1. Al₂Co (space group I4/mmm): GGA-PBEsol (remark: without LO-TO splitting) highest phonon wavenumber at q = 0 (without LO–TO splitting) 466 cm-1
2. SrBiO2Cl (space group Cmcm), (100) surface, 5.7 Å film: r2SCAN+D3(BJ) EA 3.51 eV
3. alpha-GeSe (space group Pnma), sheet, 1 layer thick: LDA calculated lowest direct band-gap energy E_dir 1.066 eV [experiment: GeSe (Pnma): smallest direct gap 1.52 eV (nanostructure, 4 layers, diffuse reflectance)]
4. CGeSi₂ (space group P3m1), P(C) defect (site 1 of 2), 1 in every 8 substituted: RPBE (remark: doubtful: it includes the strain energy of another functional's geometry) substitutional energy -0.64 eV
5. Al₃Ga₂ (space group C2/m), Li(Ga) defect, 1 in every 16 substituted: GGA-PBE cell length a 9.684 Å, lattice constant b 2.895 Å, cell length c 7.016 Å, average nearest-neighbor distance at the 12-coordinate dopant site 2.874 Å, volume change per atom -0.450 %
6. graphite (C) (space group P6₃/mmc): rVV10 cell length a 2.471 Å, cell length c 6.723 Å, mass per unit volume 2.244 g/cm^3, mean distance to the closest neighbouring atom 1.427 Å, avg. interlayer spacing 3.361 Å [experiment: a = 2.461, c = 6.709 Å (graphite, hP4, 298 K), density 3.51 g/cm³ (lonsdaleite)]
7. L12 Fe3Ga (space group Pm-3m), (111) surface, 6.2 Å film: GGA-PBEsol surface energy γ 2.22 J m⁻²
8. CoNiPd₂ (space group P2/m): EAM (force field) mixing enthalpy with respect to R3̄m CoPd and R3̄m NiPd 0.541 meV atom⁻¹
9. Li4Ag4SO3 (space group Imm2): GGA-PBE volume per atom 15.8 Å^3/atom
10. Ba₂O₆SnZr (space group P4/mmm): MACE-MPA-0 (machine-learned potential) polycrystalline shear modulus in the Voigt-Reuss-Hill approximation 82.98 GPa, E_VRH 207.5 GPa, second-order elastic constant C11 250.3 GPa, second-order elastic constant C12 91.18 GPa, second-order elastic constant C13 77.97 GPa, second-order elastic constant C33 251.9 GPa
11. Br₂Cd, Ga(Cd) defect in a sheet, 1 in every 12 substituted: GGA-PBE ionization potential (IP) 5.54 eV
12. Ni₂Pd(001) (space group C2/c), 4.2 Å slab: vdW-DF density of states N(E) averaged over approximately EF ± 0.2 eV 1.816 states/eV per atom, spin polarization ratio near the Fermi energy -77.85 %, maximum local spin moment 0.784 μB
13. TaMoC2 (space group P-6m2): LDA cell length a 2.930 Å, cell length c 5.634 Å
14. Al₂CaGa₂O₇ (space group P1̄): WC (remark: doubtful: it includes the strain energy of another functional's geometry) formation energy per atom -2.58 eV atom⁻¹
15. AsB₃N₂(100) (space group Imm2), 7.1 Å slab: GGA-PBE ionization potential (IP) 5.64 eV
16. AlGaP₂ (space group P3m1), V(P)× defect (site 6 of 6), 36-site supercell, all Δμ = 0 relative to the elemental phases: rSCAN (remark: doubtful: it includes the strain energy of another functional's geometry) ΔEf 3.85 eV
17. hcp Cu(0001), 6.2 Å slab: GGA-PBEsol (remark: doubtful) density of states N(E) averaged over approximately EF ± 0.2 eV 0.354 states/eV per atom
18. Ta3B2, (100) film, about 9 Å thick, with Mo for the outermost Ta: r²SCAN workfunction 4.41 eV
19. AsB, C(As) defect in a sheet, 1 in every 16 substituted: GGA-PBE (remark: doubtful) workfunction 5.21 eV
20. Ba₂HfO₆Zr (space group P4/mmm), N(O) defect (next to 2 Hf), 1 in every 18 substituted: GGA-PBEsol (remark: doubtful) total spin moment per cell 1 μB
21. GeSiO4 (space group Cmmm), N substituting for O (next to 1 Ge and 2 Si), under +1% of biaxial strain in the (001) plane ({001} on the underlying tetragonal axes), 6.25% N: GGA-PBEsol (remark: doubtful) maximum local spin moment 0.294 μB
22. CsCl-type MgRh, V(Mg)× defect, 32-atom supercell: GGA-PBE avg. 1NN radial relaxation around the defect (+ outward, − inward) -0.114 Å, largest displacement magnitude among host-lattice atoms 0.114 Å
23. alpha-cristobalite SiO2 (space group P41212), (001) surface, 8.5 Å film: GGA-PBE EA 4.02 eV [experiment: SiO2 (amorphous): electron affinity 0.9 eV (300 K, approximate)]
24. rutile F₂Zn(001) (space group P4₂/mnm), 4.8 Å slab: GGA-PBE mean distance to the closest neighbouring atom 1.899 Å, geometric slab thickness excluding atomic radii 3.247 Å, shortest interatomic distance 1.874 Å